First-principles data

At the r²SCAN level, KInTe$_{2}$ in I4/mcm, no. 140 shows a computed band gap E$_{g}$ of 1.36 eV. According to PET-OMat-S (machine-learned potential), Y$_{6}$CuSe$_{3}$S$_{2}$ in C2/m, no. 12 has a frequency of the lowest Γ-point optical mode (negative values denote imaginary frequencies) of 90.29 1/cm. At the MACE-MPA-0 (machine-learned potential) level, a neutral Ni-on-Rh antisite (next to 8 Ni and 4 Rh) in Rh3Ni2 in I4/mmm (25-atom cell, Ni-rich) shows an E$_{f}$ of 0.11 eV. According to r²SCAN, Ti4TaW13 in Cm (middle pair) has a minimum distance between the two tantalum atoms of 3.183 Å. According to HSE06, the (001) surface of Mg$_{4}$CuGa in C2/c, no. 15 (4.8 Å thin film) has a computed band gap E$_{g}$ of 0.00 eV. As measured, Ga2S3 (Cc) has a formation enthalpy of -516.3 kJ/mol (298 K). At the r2SCAN+D3(BJ) level, Ga$_{2}$S$_{3}$ in Cmc2$_{1}$, no. 36 shows a ΔE$_{f}$ of -0.83 eV atom⁻¹. According to HSE06, Na substituting for Zn in chalcopyrite ZnGeAs2 in I-42d (1 in 8) (remark: doubtful: it includes the strain energy of another functional's geometry) has a substitution energy E$_{sub}$ of 1.82 eV. At the GGA-PBEsol level, the (001) surface of AuSn3Sb in P21/c (11.9 Å film) shows a surface formation energy of 0.36 J/m2. According to r²SCAN, Mg2STe in P3m1 has a polycrystalline shear modulus in the Voigt-Reuss-Hill approximation of 16.61 GPa, a polycrystalline Young's modulus (Hill) of 44.47 GPa, a C$_{11}$ of 69.94 GPa, a C$_{12}$ of 36.17 GPa, a C$_{13}$ of 31.25 GPa and a C$_{33}$ of 75.01 GPa. At the HSE06 level, the (001) surface of V$_{4}$Al$_{5}$ in I4/mmm, no. 139 (3.5 Å thin film) shows a computed band gap E$_{g}$ of 0.00 eV. According to WC, the (11$\bar{2}$0) surface of K$_{6}$AsBi in P$\bar{6}$m2, no. 187 (11.9 Å thin film) has an E$_{vac}$ − E$_{VBM}$ of 1.75 eV. At the GAM level, a (110)-oriented film of Co$_{2}$AlSi (~8 Å thick, indexed on the ordered crystal's axes, outermost Al replaced by Zn) shows a magnetic moment of 0.26 Bohr magnetons per atom. At the PET-OMat-S (machine-learned potential) level, RbKCdSn in Amm2, no. 38 shows a bulk modulus B of 12 GPa. According to optB88-vdW, neutral Va$_\text{La}$ (site 3 of 4) in La$_{10}$Sn$_{4}$O$_{3}$ in I4/mmm, no. 139 (cell size N$_{atoms}$ = 34) has an electronic DOS in a window of about ±0.4 eV centered on the Fermi energy of 0.863 states/eV per atom. According to GGA-PBEsol, Si$_\text{Ge}$ in Ca$_{3}$IrIn$_{3}$Ge$_{2}$ in P31m, no. 157 (sublattice concentration 1/6) has a substitution energy E$_{sub}$ of 0.37 eV. According to r²SCAN, the (110) surface of TaSe$_{4}$ in P4/mcc, no. 124 (16.7 Å thin film) has a computed band gap E$_{g}$ of 0.00 eV. According to HSE06, the (110) surface of YPdAuIn in F-43m (9.6 Å film) (remark: doubtful: it includes the strain energy of another functional's geometry) has a surface formation energy of 1.04 J/m2. According to LDA, a neutral Al interstitial in LaFeAl11 in P-1 (26-atom cell) has an electronic DOS in a window of about ±0.4 eV centered on the Fermi energy of 0.457 states/eV per atom. According to LDA, Cd substituting for In in Ti4InN2S in P-6m2 (1 in 4) (remark: doubtful: it includes the strain energy of another functional's geometry) has a substitution energy E$_{sub}$ of 0.26 eV. According to PET-OMAD-S (machine-learned potential), Ba4SiBr4 in P-1 has a volume of 42.4 Å3/atom. As measured, VO2 (P21/c) has a volume of 9.84 Å³/atom (diffraction). According to GGA-PBEsol, VO2 in I4/m has a volume of 11.7 Å3/atom. According to optPBE-vdW, Cr$_\text{W}$ (next to 6 Te) in W$_{2}$Mo$_{2}$STe$_{7}$ in P3m1, no. 156 (sublattice concentration 1/6) (remark: doubtful: it includes the strain energy of another functional's geometry) has a substitution energy E$_{sub}$ of 0.03 eV. At the OFR2 level, ScTe$_{4}$ in P4/mcc, no. 124 shows a computed band gap E$_{g}$ of 0.00 eV. According to SevenNet-l3i5 (machine-learned potential), HgTlInPbBr4 in Cm (remark: doubtful: it relaxed to a cell whose proportions differ from the given one's by over 8%) has a ΔE$_{f}$ of -0.78 eV atom⁻¹. According to HSE12, Zn$_\text{Si}$ in Mn5Si3-type Y$_{5}$Si$_{3}$ (sublattice concentration 1/12) has an electronic DOS in a window of about ±0.4 eV centered on the Fermi energy of 0.397 states/eV per atom. At the HSE06 level, Zr$_{8}$Ir$_{5}$RhCo$_{2}$ in Cm, no. 8 shows a computed band gap E$_{g}$ of 0.00 eV. At the HSE06 level, neutral Va$_\text{Al}$ (site 4 of 7) in Al$_{7}$P$_{2}$As$_{3}$Sb$_{2}$ in R3m, no. 160 (vs. pure elements, 56 atoms/cell) (remark: doubtful: it includes the strain energy of another functional's geometry) shows an E$_{f}$ of 4.52 eV. At the HSE06 level, In4B4P2Sb3As3 in Fmm2 (remark: doubtful: it includes the strain energy of another functional's geometry) shows a ΔE$_{f}$ of 0.13 eV atom⁻¹. According to SOGGA11, Pd$_\text{Sc}$ in thortveitite (Sc$_{2}$Si$_{2}$O$_{7}$) (sublattice concentration 1/8) has a total spin magnetic moment of the cell of 0.999 μB and a maximum local spin moment of 0.618 μB. According to HSE06, V substituting for Ta in TaB in Cmcm (1 in 14) has a substitution energy E$_{sub}$ of 0.29 eV. According to GGA-PBEsol, HfZr$_{3}$V$_{3}$N$_{7}$ in R3m, no. 160 has an electronic DOS in a window of about ±0.4 eV centered on the Fermi energy of 0.590 states/eV per atom, a polycrystalline shear modulus in the Voigt-Reuss-Hill approximation of 136.2 GPa, a polycrystalline Young's modulus (Hill) of 350.6 GPa, a C$_{11}$ of 407.7 GPa, a C$_{12}$ of 163.6 GPa and a C$_{13}$ of 224.2 GPa. At the LDA level, MgNi2O4 in I41/amd shows a maximum local spin moment of 0.723 μB.